Ga3Al4PAs6 (Cm) (-2% biaxial strain in the (100) plane) was studied in HSE06@PBE, where its theoretical smallest direct gap equals 2.056 eV.
Within WC, trigonal Mg$_2$ZnO$_3$ (magnesium zinc oxide) (No. 164) is found to have a theoretical smallest direct gap of 3.416 eV.
Within PBE+D3, Cd3In2SnO8 (Cm) (+0.8% biaxial strain in the (010) plane) (remark: doubtful: the gap is so narrow that the bands may be crossed or inverted) is found to have a theoretical smallest direct gap of 0.307 eV.
Within HSE06 hybrid DFT, TiSn3S7Te (R3m) is found to have a theoretical smallest direct gap of 0.807 eV.
Within HSE06@PBE, monoclinic AlTaN$_2$O (No. 12) is found to have a theoretical smallest direct gap of 2.839 eV.
A sheet of ScSbSeTe2 was studied in HSE06 hybrid DFT, where its theoretical smallest direct gap equals 1.364 eV.
Within PBE0@PBE, rocksalt RbBr (biaxial ε$_∥$ = +1%, (001) plane) is found to have a theoretical smallest direct gap of 6.201 eV. In experiments on unstrained RbBr (NaCl structure, Fm-3m), the band gap is 7.2 eV.
trigonal TiO$_2$ (titanium oxide) (No. 152) was studied in PBEsol0, where its theoretical smallest direct gap equals 5.866 eV. Measurements on TiO2 (anatase, I41/amd) find a smallest direct gap of 3.5 eV.
Sr3BaHF7 (Amm2) was studied in HSE06@PBE, where its theoretical smallest direct gap equals 6.033 eV.
tetragonal LuTaO$_4$ (lutetium tantalum oxide) (No. 115) was studied in GW (G₀W₀@PBE) (remark: doubtful: the step to a band edge, which was taken from another method's bands, may not hold here), where its theoretical smallest direct gap equals 2.585 eV.
Within DFT (PBEsol), rhombohedral PbBi$_2$TiO$_6$ (lead bismuth titanium oxide) (No. 146) (biaxial ε$_∥$ = -1%, (0001) plane) is found to have a theoretical smallest direct gap of 2.276 eV.
Within HSE06 hybrid DFT, monoclinic ordered GeS0.25Se0.25Te0.5 (C2/m, No. 12) is found to have a theoretical smallest direct gap of 0.285 eV.
Within DFT (PBEsol), rhombohedral Cd$_2$SeTe (No. 160) is found to have a theoretical smallest direct gap of 0.171 eV.
monoclinic Sn$_2$SSe$_3$ (No. 6) was studied in GW (G₀W₀@LDA), where its theoretical smallest direct gap equals 1.065 eV.
Within HSE06@PBE, monoclinic SiGe (No. 8) (uniaxially strained by +0.8% along [010]) is found to have a theoretical smallest direct gap of 1.404 eV.
trigonal WMoSe$_4$ (tungsten molybdenum selenide) (No. 164) (biaxial ε$_∥$ = +1.5%, (0001) plane) was studied in optB88-vdW, where its theoretical smallest direct gap equals 1.110 eV. Experiment gives unstrained WMoSe4 (alloy, P63/mmc) a smallest direct gap of 1.56 eV (optical absorption at room temperature).
Within HSE06 hybrid DFT, Ge2ZrTiO6 (R3m) is found to have a theoretical smallest direct gap of 3.830 eV.
Within DFT (PBE), Ag2BiNbO6 (R-3) (at 2 GPa) (remark: doubtful: the gap is so narrow that the bands may be crossed or inverted) is found to have a theoretical smallest direct gap of 0.283 eV.
Ga4P3Sb (Amm2) was studied in PBE0, where its theoretical smallest direct gap equals 1.592 eV.
Within HSEsol, a 2D sheet of MoSeTe is found to have a theoretical smallest direct gap of 1.751 eV.
Within r2SCAN meta-GGA, HgCd3S3Se (P3m1) is found to have a theoretical smallest direct gap of 0.786 eV.
trigonal In$_4$Se$_3$S (No. 156) was studied in HSE06@PBE, where its theoretical smallest direct gap equals 1.076 eV.
ZnSe (zinc selenide) (in the ZnS lattice) was studied in DFT (PBEsol), where its theoretical smallest direct gap equals 1.893 eV. As measured, unstrained ZnSe (wurtzite, P63mc) has a band gap of 2.8 eV.
Within DFT (PBEsol), rhombohedral PbLa$_2$TiO$_6$ (lead lanthanum titanium oxide) (No. 148) (external pressure of 4.5 GPa) is found to have a theoretical smallest direct gap of 2.023 eV.